Compound  Symmetry  Case  observed  Functional  Remark  Result
Hg2STe  P3m1  on the lattice of Cd2STe  -  PBE0  -  calculated band gap 0.00 eV
fcc Cu  -  -  -  MS2  -  density of states within about 0.2 eV of the Fermi level 0.291 states/eV per atom; mean Fermi velocity 11.06 10⁵ m/s
B2PSb  R3m  +1.5% uniaxial strain along [0001]  -  PBE+D3  -  calculated smallest direct gap 1.506 eV
wurtzite InN  P63mc  -  electron mobility 3200 cm²/(V s) (wurtzite), hole mobility 30 cm²/(V s) (wurtzite, 300 K)  PBEsol on HSE06 bands + spin-orbit coupling  -  electron mobility at 300 K (mean over directions) 4962 cm²/(V s); electron mobility at 300 K (in the basal plane) 5190 cm²/(V s); electron mobility at 300 K (along c) 4507 cm²/(V s); electron mobility at 300 K (in the strained plane, on average) 5190 cm²/(V s); electron mobility at 300 K (normal to the strained plane) 4507 cm²/(V s); hole mobility at 300 K (mean over directions) 51.09 cm²/(V s)
fluorite-type CuAl2  -  -  CuAl2 (I4/mcm): resistivity 6 μΩ cm  DFT (r2SCAN)  -  phonon-limited resistivity at 300 K 4.0 μΩ cm
rock salt LiCl  Fm-3m  at 7.5 GPa  LiCl (Fm-3m) at ambient pressure: bulk modulus 31.9 GPa (piston volume)  PET-OMAD-S (machine-learned potential)  -  bulk modulus 67 GPa
α-AlF3  -  -  volume 10.92 Å³/atom (diffraction)  PET-MAD-S 1.6+D3(BJ) (machine-learned potential)  -  volume 10.5 Å³/atom
ordered Sn0.125Si0.875  P-4m2  -  -  PW91  -  calculated smallest direct gap 0.361 eV
AlB2P2As  I-4m2  +1% uniaxial strain along [001]  -  WC  -  energy relative to the unstrained cell 0.917 meV/atom; uniaxial stress, positive in tension 2.112 GPa
ordered Mg0.5Zn0.5O  P-6m2  -2% biaxial strain in the (0001) plane  -  DFT (PBEsol)  without LO-TO splitting  top optical phonon 564 cm-1
Cr3Si-type Ta3Si  -  -  -  SCAN  -  density of states within about 0.2 eV of the Fermi level 1.015 states/eV per atom
chalcopyrite LiGaSe2  -  -  a = 5.863, c = 10.732 Å (single crystal, 296 K, single-crystal X-ray diffraction); LiGaSe2 (Pna21): density 4.24 g/cm³ (single crystal, calculated from X-ray cell)  DFT (PBEsol)  -  density 4.226 g/cm³; mean distance to the nearest neighbour 2.441 Å; lattice constant a 5.848 Å; lattice constant c 10.78 Å; mean distance from the Se site to its 4 nearest neighbours 2.469 Å